Computed values

1. Ca2Si (Fm-3m): HSE06 hybrid DFT volume 31 Å³ per atom
2. PbMgY (P63/mmc): r2SCAN meta-GGA density 6.91 g/cm³, energy above competing phases 110 meV/atom, states at Fermi level 0.45 per eV per atom
3. AlInF4 (C2/c): HSE06 hybrid DFT calculated band gap 3.1 eV
4. Rh2KP2 (I4/mmm): DFT (PBEsol) logarithmic mean energy of the phonons that couple 20.4 meV, product of λ and the phonons' mean square energy 165 meV²
5. CaCs2H4 (I4/mmm): r2SCAN meta-GGA volume 23 Å³ per atom
6. TiO2 (Cmmm): r2SCAN meta-GGA volume 12 Å³ per atom [expt.: TiO2 (P42/mnm): volume 10.41 Å³/atom (diffraction)]
7. TaBiBa2O6 (I4/m): HSE06 hybrid DFT calculated band gap 3.8 eV [expt.: TaBiBa2O6 (R-3): band gap 3.2 eV (film, 40 nm, optical absorption)]
8. Cr2SeCl2 (P63/mmc): r2SCAN+rVV10 (remark: the magnetic order is undecided) largest atomic moment 3.58 μB, magnetisation 0.90 T, size of the spin polarisation at Fermi level 100 %, lead of parallel spins over the best other order 2 meV per magnetic atom
9. D022 InPd3: linear response in r2SCAN electron-phonon coupling λ in r2SCAN 0.13
10. PtPdP4 (P-1): r2SCAN meta-GGA net moment 0.0 μB per atom
11. ZnSnF6 (R-3): r2SCAN meta-GGA net moment 0.0 μB per atom
12. Au2ThSi2 (I4/mmm): r2SCAN, from the optical spectrum plasma energy of the free electrons 4.26 eV
13. Al2BaTe4 (I422): r2SCAN+rVV10, averaged at 300 K mean hole mass 0.70 mₑ
14. Ti3Si (Pm-3n): DFT-LDA net moment 0.0 μB per atom
15. SnCaRb2F6 (Fm-3m): r2SCAN+rVV10 density 3.92 g/cm³, cohesive energy 4.42 eV/atom
16. GaSn8Ge (P1): r2SCAN meta-GGA density 5.57 g/cm³, energy above competing phases 28 meV/atom, cohesive energy 3.25 eV/atom, states at Fermi level 0.27 per eV per atom
17. TlBO3 (R-3c): G0W0 with spin-orbit coupling calculated band gap 2.5 eV
18. TaRbF6 (R-3): HSE06 hybrid DFT calculated band gap 8.6 eV
19. BiSb2Te (R-3m): r2SCAN, from the optical spectrum plasma energy of the free electrons 10.42 eV
20. WSeBr4 (I4): HSE06 hybrid DFT calculated least direct gap 2.22 eV
21. CuLu2LiTe4 (P21/m): r2SCAN+rVV10 hole mass in the heaviest direction 1.40 mₑ, holes' distance to the next band at their edge 0.05 eV, electrons' least distance to the next band, among the states near their edge 0.00 eV, holes' least distance to the next band, among the states near their edge 0.01 eV, limited density-of-states mass of the electrons 1.51 mₑ
22. PtBiCsO3 (C2/m): r2SCAN meta-GGA net moment 0.0 μB per atom
23. Ru2TiHf (P4/mmm): phonons alone in r2SCAN, at 300 K mean free path of electrons at 300 K in r2SCAN 42.9 nm
24. TeIBr (P21/m): r2SCAN meta-GGA net moment 0.0 μB per atom
25. SrSeO3 (Pnma): r2SCAN+rVV10 net moment 0.0 μB per atom
26. ZnIBr (P2221): r2SCAN+rVV10 highest vibration at Γ, without the longitudinal shift 222 cm⁻¹, strongest Raman line between 120 and 400 cm⁻¹ 137 cm⁻¹, scattering efficiency of the strongest Raman line between 120 and 400 cm⁻¹ 614.2 10⁻⁹ per cm and steradian, scattering efficiency of all the Raman lines between 120 and 400 cm⁻¹, longitudinal ones aside 638.0 10⁻⁹ per cm and steradian, share of the strongest Raman line between 120 and 400 cm⁻¹ in the spectrum's area 58 %
27. K2CsSb (Fm-3m): r2SCAN, of the electrons alone, at long wavelengths birefringence 0.000, refractive index 2.470 [expt.: refractive index 0.717 (at 206 nm)]
28. ZnLi2Si (P63/mmc): r2SCAN+rVV10 energy of formation -0.3 eV per atom
29. RbI2Cl (R3m): r2SCAN+rVV10 density 4.05 g/cm³, cohesive energy 2.32 eV/atom
30. ZnTaTi (I4mm): r2SCAN meta-GGA calculated band gap 0.0 eV
31. Cu2CaNaN2 (P-4m2): r2SCAN meta-GGA (remark: the magnetic order is undecided) largest atomic moment 0.25 μB, magnetisation 0.13 T, size of the spin polarisation at Fermi level 94 %, lead of parallel spins over the best other order 1.5 meV per magnetic atom
32. LiLaTe2 (P21/c): r2SCAN+rVV10 volume 30 Å³ per atom